Computed values

We ran r2SCAN+rVV10 on Ni2In-type calcium dihydride (P63/mmc) and found that its V/N is 11 Å³ per atom. Experiment gives CaH2 (Pnma) a volume of 12.25 Å³/atom (150 K, diffraction).

When La2PtI2 (R-3m) is calculated with r2SCAN+rVV10, the magnetic moment is 0.0 Bohr magnetons per atom.

We ran r2SCAN+U on MnZr2Cl6 (P-3m1) and found that its magnetic moment is 0.0 Bohr magnetons per atom.

When La2CuBr (Fm-3m) is calculated with DFT (r2SCAN), the V/N is 26 Å³ per atom.

When AgCrSi2O6 (C2/c) is calculated with DFT (r2SCAN), the theoretical direct band gap is 2.67 eV.

When HfTiSe4 (P2/m) is calculated with HSE06+D3, the V/N is 22 Å³ per atom.

We ran r2SCAN+rVV10 on Co2RhCl6 (Pnnm) and found that its calculated density is 4.07 g/cm³, its signed distance to the hull of all other phases (positive above) is 89 meV per atom and its cohesive energy of the solid is 3.54 eV atom⁻¹.

When Cu3FePdO8 (R3m) is calculated with DFT (r2SCAN), the formation energy is -0.7 eV atom⁻¹.

We ran hybrid DFT (HSE06) on Rb3YBr6 (P21/c) and found that its theoretical direct band gap is 5.87 eV.

When CeZnSi (P63/mmc) is calculated with DFT (PBE), the calculated density is 6.17 g/cm³, the signed distance to the hull of all other phases (positive above) is -37 meV per atom, the cohesive energy of the solid is 3.91 eV atom⁻¹ and the electronic density of states at the Fermi level N(EF) is 1.72 per eV per atom.

We ran DFT (r2SCAN) on HoMg3Cu2Ag2 (Pn-3m) (no spin) and found that its formation energy is -0.1 eV atom⁻¹.

When chromium diphosphide (Cmc21) (no spin) is calculated with DFT (PBE), the bulk modulus B is 166 GPa.

We ran r2SCAN+U on Ca2CrVO6 (P21/c) and found that its calculated density is 4.36 g/cm³ and its signed distance to the hull of all other phases (positive above) is 40 meV per atom.

When Pt3Tl2Sn (P63/mmc) is calculated with r2SCAN+rVV10, the magnetic moment is 0.0 Bohr magnetons per atom.

We ran r2SCAN fit to orders, mean field on Rb3Mn4CuP4 (I4/mmm) (transition: Néel) and found that its mean-field Néel temperature T_N from energy mapping is 1366 K.

When Y7Te8I5 (Cm) is calculated with r2SCAN+rVV10, the V/N is 40 Å³ per atom.

We ran DFT (r2SCAN) on TiNbGa (P63/mmc) and found that its V/N is 16 Å³ per atom.

When PtI3Cl (Cc) is calculated with hybrid DFT (HSE06), the theoretical bandgap is 1.2 eV.

We ran DFT (PBE) on CaNiGe (Pnma) and found that its formation energy is -0.5 eV atom⁻¹.

When CsIF6 (Cmcm) is calculated with DFT (PBE), the theoretical bandgap is 4.3 eV.

We ran DFT (PBE) on LuTaC2 (R-3m) and found that its calculated density is 12.59 g/cm³, its signed distance to the hull of all other phases (positive above) is -119 meV per atom, its cohesive energy of the solid is 7.61 eV atom⁻¹ and its electronic density of states at the Fermi level N(EF) is 0.16 per eV per atom.

We ran DFT (PBE) on Cs2TlBi (C2/c) and found that its V/N is 54 Å³ per atom.

When trilithium borate (P63/m) is calculated with DFT (r2SCAN), the weight fraction released as O2 in the first step is 33.5 %.

When K2MnIrO6 (Fm-3m) is calculated with DFT (PBE), the calculated density is 6.01 g/cm³, the cohesive energy of the solid is 4.36 eV atom⁻¹ and the electronic density of states at the Fermi level N(EF) is 0.39 per eV per atom.